DFT results

| Formula | Symmetry | Case | Theory | Remark | Highest optical phonon frequency at Γ [cm⁻¹] | measured |
|---|---|---|---|---|---|---|
| ScAlN₂ | P4/mmm | +1.6% biaxial strain in (001), no Poisson relaxation | N12 | without LO-TO splitting | 615 | - |
| Co₄Rh | I4/m | +2% biaxial strain in (001), no Poisson relaxation | r²SCAN | without LO-TO splitting | 224 | - |
| monoclinic wolframite-type copper(II) tungstate | - | +3% biaxial strain in (010), no Poisson relaxation | PET-OMat-S (machine-learned potential) | not the ground state; without LO-TO splitting | 845 | unstrained CuWO4 (P-1): highest zone-centre phonon = 905.9 cm⁻¹ (single crystal, Raman scattering) |
| AgZnPO₄ (silver zinc phosphate) | I4̄ | -1.6% (001) biaxial strain | PBEsol+U | without LO-TO splitting | 996 | - |
| Hf₂MnRh | P4/mmm | uniaxial strain ε = +0.8% along [110] | GGA-PBEsol | without LO-TO splitting | 239 | - |
| Ti₄WZn₃ | P4/mmm | - | GGA-PBEsol | without LO-TO splitting | 272 | - |
| InGa3PSb3 | P3m1 | +2% uniaxial strain along [0001] | PET-OMat-S (machine-learned potential) | without LO-TO splitting | 307 | - |
| Mn₂CoZn | P4mm | external pressure of 5 GPa | HSE | doubtful: it relaxed to a cell whose proportions differ from the given one's by over 8%; without LO-TO splitting | 261 | - |